DFT (PBEsol) predicts that ordered Ga₀.₂₅Al₀.₇₅N in Cm, monoclinic (-1% biaxial strain parallel to (001)) has a hole mass (harmonic mean over directions) of 0.679 m_e, an energy relative to the unstrained cell of 2.684 meV/atom and a mean in-plane stress, positive in tension of -3.950 GPa.
RPBE predicts that Co₂NiSe₄ in Fd3̄m, cubic (-3% biaxial strain parallel to (001)) has a density of states within about 0.4 eV of the Fermi level of 0.479 states/eV per atom.
PET-OMat-S (machine-learned potential) predicts that Ga₅In₂N₇ in I4̄m2, tetragonal has a volume of 12.9 Å³ per atom.
HSE06@PBE gives B₅GaN₃Sb₃ in C2, monoclinic (at a pressure of 3 GPa) a computed band gap of 0.70 eV.
r2SCAN meta-GGA predicts that TiC in P63mc (remark: doubtful) has a static dielectric constant of 55.0.
DFT (PBE) predicts that MoS₈Ti₃ in P6̄m2, hexagonal (+1.6% strain applied along the [112̄0] axis) (remark: doubtful) has a density of states within about 0.4 eV of the Fermi level of 0.269 states/eV per atom.
PBE+D3(BJ) predicts that NbPt₃SSe₇ in Pm, monoclinic has a formation energy of -0.44 eV per atom.
HSE06@PBE predicts that ordered GeS₀.₅Se₀.₅ in Pmn2₁, orthorhombic has a computed band gap of 1.56 eV. In experiments on GeS0.5Se0.5 (alloy, Pnma), the band gap is 1.28 eV (optical absorption).